Calculated properties

- AgAuZr2 (Pmma): PET-OMAD-S (machine-learned potential) polycrystalline shear modulus in the Voigt-Reuss-Hill approximation 51.39 GPa, Young's modulus (Voigt–Reuss–Hill average) 135.1 GPa, Poisson's ratio (Hill) 0.315, longitudinal acoustic velocity (polycrystalline average) 4.260 km s⁻¹, shear sound speed (polycrystalline) 2.215 km s⁻¹, θD from the mean sound velocity 275.1 K
- CoNa2NiO4 (C2/m), +5.4% [100]/[010] shear strain: PBEsol magnetic moment per atom 0.1 μB/atom
- Ba2LiAuIn4 (Amm2): PBEsol mean atomic volume 28 Å3/atom
- AgAl3 (Pmmn): PBEsol density of states within about 0.2 eV of the Fermi energy 0.300 states/eV per atom
- CNTiZr (P4/mmm): PET-OMAD-S (machine-learned potential) mean atomic volume 11 Å3/atom
- O4TiV (Pmn21): HSE06 formation energy -2.8 eV/atom
- C5H5I3GaN (P21/c): r2SCAN+D3(BJ) (remark: doubtful) effective mass of electrons 4.62 m0
- silver cobalt oxide (AgCoO2) (R-3m): r2SCAN mean atomic volume 10 Å3/atom
- FeMn2Sn3 (Cmmm): r2SCAN (remark: doubtful) bulk modulus B0 53 GPa
- β-PbO2 (P42/mnm), +3% biaxial strain in the (001) plane: SCAN+rVV10 strain-induced change in total energy 11.15 meV/atom, average of the two in-plane principal stresses (tension taken as positive) 4.488 GPa
- F6LiRbTi (P312): vdW-DF-C09 (remark: doubtful) mh* (harmonic average over directions) 6.022 m0
- lead(II) telluride (PbTe) (P63/mmc): r2SCAN mean atomic volume 43 Å3/atom; vs measured: PbTe (Fm-3m): volume = 33.90 Å³/atom (diffraction)
- HfNi5Y4 (P4/mmm): r2SCAN density of states within about 0.2 eV of the Fermi energy 0.719 states/eV per atom
- La2MoO6 (I-42m): WC formation energy -3.0 eV/atom
- AlMnNbPt (F-43m): r2SCAN+SOC magnetic moment per atom 0.7 μB/atom
- HKNaP (P3m1): r2SCAN mh* (harmonic average over directions) 1.081 m0